[DFT-PBEsol] perovskite KMgF₃ (remark: the highest polar mode's): ν_TO(Γ) = 461 1/cm
[HSE06+D3] CsBiGeS₄ in P2₁/c: E_f = -0.78 eV atom⁻¹
[DFT-r2SCAN] tremolite (Ca₂Mg₅Si₈O₂₂(OH)₂), r2SCAN-D4 optimized structure (remark: of the electrons alone, at long wavelengths): refractive index n = 1.62, linear birefringence = 0.0304; vs measured: refractive index 1.622 (tremolite, at 589 nm, single value for birefringent mineral), size of the birefringence 0.028 (tremolite, single crystal, at 589 nm, maximum birefringence)
[DFT-r2SCAN] alpha-CuGaO₂ (remark: the highest of several in any direction): ω_LO(q → 0) = 757 1/cm
[r2SCAN+D4] zinc-blende MnS: E_f = -1.15 eV atom⁻¹; vs measured: formation enthalpy -47.6 kcal/mol (β, sphalerite, 298 K)
[DFT-r2SCAN] Li₃BO₃ in P2₁/c: calculated band gap E_g = 6.13 eV
[OFR2] C15 HfCo₂ in Fd-3m: spin moment of hafnium = 0.13 μ_B, spin moment of cobalt = 0.89 μ_B
[revTPSS] CeCo₃B₂ in P6/mmm: lattice constant a = 4.980 angstrom, c lattice constant = 2.987 angstrom; vs measured: a = 5.061, c = 3.038 Å (diffraction)
[revPBE] CoSn-type RhPb: lattice constant a = 5.786 angstrom, c lattice constant = 4.547 angstrom; vs measured: a = 5.678, c = 4.428 Å (CoSn type, X-ray diffraction)
[LAK] MnWO4 in P2/c: effective isotropic shear modulus μ = 51.0 GPa, E_iso = 136 GPa, Poisson's ratio of a randomly oriented polycrystal = 0.334, C11 = 205 GPa, C12 = 92.9 GPa, C13 = 107 GPa
[rVV10] half-Heusler LiCdP in F-43m: volume per atom = 19.4 A^3/atom
[optB86b-vdW] hexagonal TiB₂: volume per atom = 8.5 A^3/atom; vs measured: volume 8.59 Å³/atom (diffraction)
[B3LYP] brucite Mg(OH)₂ (remark: the highest polar mode's): ν_TO(Γ) = 3872 1/cm
[LAK] Ba₂YCu₄O₈ (Y124): volume per atom = 14.0 A^3/atom; vs measured: volume 13.42 Å³/atom (11 K, diffraction)
[DFT-r2SCAN] KF in Fm-3m: high-frequency dielectric constant = 1.94; vs measured: electronic permittivity 1.85
[DFT-PBEsol] YB₆ in Pm-3m: bulk modulus = 178 GPa; vs measured: bulk modulus 165.9 GPa (cubic CaB6-type, 300 K, synchrotron X-ray diffraction in diamond anvil cell)
[r2SCAN+D4] Ca2Ta2O7 in C2: E_f = -3.35 eV atom⁻¹
[r2SCAN0] matlockite-type BiOCl, after r2SCAN+rVV10 structural relaxation: calculated band gap E_g = 4.57 eV; vs measured: band gap 3.19 eV
[rVV10] ω-WB₂: C33 = 651 GPa, C44 = 216 GPa, C66 = 223 GPa
[MS2] half-Heusler LaPdBi: effective isotropic shear modulus μ = 37.5 GPa, E_iso = 97.3 GPa, Poisson's ratio of a randomly oriented polycrystal = 0.296, C11 = 143 GPa, C12 = 47.7 GPa, C13 = 47.7 GPa; vs measured: Young's modulus 83 GPa (half-Heusler, polycrystal, spark plasma sintered, PEM)
[r2SCAN+D3] Cu6Sn5 in C2/c: lattice constant a = 10.907 angstrom, b lattice parameter = 7.223 angstrom, c lattice constant = 9.759 angstrom, β angle = 98.59 deg; vs measured: a = 11.022, b = 7.282, c = 9.827 Å (on the paper's own axes)
[revPBE+D3] honeycomb Li₂IrO₃ (remark: without LO-TO splitting): highest-frequency Γ mode without LO–TO splitting = 627 1/cm; vs measured: highest zone-centre phonon 640 cm⁻¹ (powder, micro-Raman)
[DFT-PBEsol] 3C-AlN: E_f = -1.45 eV atom⁻¹; vs measured: AlN (P63mc): formation enthalpy -318 kJ/mol (298.15 K)
[DFT-HSE06] tetragonal WSi₂: volume per atom = 13.3 A^3/atom; vs measured: volume 13.48 Å³/atom (diffraction)
[DFT-HSE06] orthorhombic LiCuVO₄, after r2SCAN+rVV10 structural relaxation (remark: on the structure from r²SCAN+rVV10): high-frequency dielectric constant = 4.28
[PET-OMat (a learned potential that was trained on PBE), at its own relaxed structure and not DFT's] zinc-blende ZnSe in F-43m: E_f = -0.71 eV atom⁻¹; vs measured: formation enthalpy -163.2 kJ/mol (298 K)
[DFT-PBEsol] Rb2ZrF6 in P-3m1 (remark: the highest of several in any direction): ω_LO(q → 0) = 573 1/cm
[DFT-r2SCAN] K₂S in Fm-3m: cohesive energy (E_c) = 2.81 eV atom⁻¹; vs measured: cohesive energy 2.89 eV per atom (experimental atomization energy per formula unit)
[DFT-HSE06] pyrite-type RuSe₂: E_f = -0.66 eV atom⁻¹; vs measured: formation enthalpy -160 kJ/mol (at 298 K, from decomposition pressures)
[B3LYP] BiTeI in P3m1 (remark: it relaxed far from the starting structure): calculated minimum direct band gap = 2.68 eV; vs measured: BiTeI (P-3m1): band gap 0.38 eV
[PBE+D3] A15 Cr₃Si: magnetic moment per atom = 0.00 μB per atom
[optB86b-vdW] yellow-phase CsSnI3 in Pnma: calculated minimum direct band gap = 2.09 eV